Calculated properties

antiperovskite Ca3SnO by PBEsol+D3(BJ) => volume 20.8 Å³ per atom [experimental value: volume = 22.59 Å³/atom (diffraction)]
Ga2AsSb in Fdd2, #43, I-4 order by GGA-PBEsol => volume 25.4 Å³ per atom
C5H8F4N2O in C2/c, #15 by rVV10 => formation energy -0.26 eV per atom
TaWMo2Co12 in P-6m2, #187, -2% biaxial strain in the (0001) plane by r²SCAN => net magnetic moment 0.43 μB per atom
BaCaCu8P4 in C2/m by rMS-RPBEl => density of states within about 0.4 eV of the Fermi level 0.348 states/eV per atom
CuAgAs2N4 in I-4 by r²SCAN => density 6.512 g/cm³, mean distance to the nearest neighbour 1.912 Å, lattice constant a 4.839 Å, lattice constant c 8.218 Å, mean distance from the As site to its 4 nearest neighbours 1.814 Å
C16H14IN3S2 in P1, #1, at 6 GPa by PBEsol+D3 (remark: doubtful) => hole mass (harmonic mean over directions) 5.069 m_e
HfWO5 in C2/m, #12, +1% uniaxial strain along [001] by HSE06@PBE => calculated band gap 3.80 eV